compound, symmetry, case, measured, theory, remark, result
TiW2, P-3m1, -, -, r2SCAN, -, resistivity at 300 K 15.6 μΩ cm
ordered Cd0.5Zn0.5S, P-4m2, -, -, BLYP, -, energy of formation -0.83 eV per atom
ordered AlSb0.75As0.25, P-43m, -, -, LDA, -, mean electron mass 0.17 electron masses
BeZn3S4, P-43m, -, -, PBEsol, -, calculated band gap 2.77 eV
Be, P63/mmc, -, volume = 8.11 Å³/atom (diffraction), LDA, -, volume 7.6 Å³ per atom
Co2ZrSi2, I4/mmm, -, -, LDA, -, density of states within about 0.2 eV of the Fermi level 0.509 states/eV per atom
LaAl6, Pm-3m, -, -, MS2, "doubtful: the average over energy may be far from the value at the Fermi level itself, and can even change the other way", density of states within about 0.2 eV of the Fermi level 0.819 states/eV per atom
CaC2, I4/mmm, under 15 GPa, CaC2 (P-1) at ambient pressure: volume = 16.32 Å³/atom (diffraction), PBEsol, -, volume 13.0 Å³ per atom
HfTiC, Cmmm, -, -, PBEsol, -, energy of formation -0.68 eV per atom
RhNiAg2, P4/mmm, -, -, MACE-MPA-0 (machine-learned potential), -, energy of formation 0.31 eV per atom
zinc-blende LiI, -, -, LiI (Fm-3m): volume = 27.00 Å³/atom (diffraction), PET-OMAD-S (machine-learned potential), -, volume 31.7 Å³ per atom
6H-SiC, P6_3mc, +1.5% [0001] uniaxial strain, "unstrained SiC (6H, P63mc): electron mass = 0.61 m_e", PBE+D3(BJ), doubtful, mean electron mass 0.65 electron masses
LiBC, P63/mmc, at 12 GPa, -, PBEsol, -, lowest optical phonon at the zone centre (negative if imaginary) 211.6 cm⁻¹; mean lattice thermal conductivity at 300 K 105.4 W/(m K); lattice thermal conductivity across the c axis at 300 K 143.2 W/(m K); lattice thermal conductivity along the c axis at 300 K 29.74 W/(m K); mean lattice thermal conductivity at 300 K with a single isotope of each element 124.7 W/(m K)
GaN, -, -2.25% biaxial strain parallel to (0001), -, PBEsol, -, strain normal to the (0001) plane 1.093 %
zinc-blende InAs, F-43m, -, "Vickers hardness = 350 kgf/mm² (single crystal, 298 K, approximate, weakly orientation dependent), longitudinal speed of sound = 4.2 km/s, transverse speed of sound = 2.35 km/s, Debye temperature = 249 K (sphalerite)", PBEsol, -, Vickers hardness (empirical estimate) 4.004 GPa; longitudinal speed of sound in a polycrystal 4.046 km/s; transverse speed of sound in a polycrystal 2.179 km/s; elastic Debye temperature 237.9 K
antifluorite Rh2P, -, -, -, PBEsol, -, "density of states within about 0.2 eV of the Fermi level 0.303 states/eV per atom; mean Fermi velocity 8.941 10⁵ m/s; Drude plasma energy (mean over directions) 6.776 eV; resistivity times mean free path, ρλ (mean over directions) 9.609 10⁻¹⁶ Ω m²"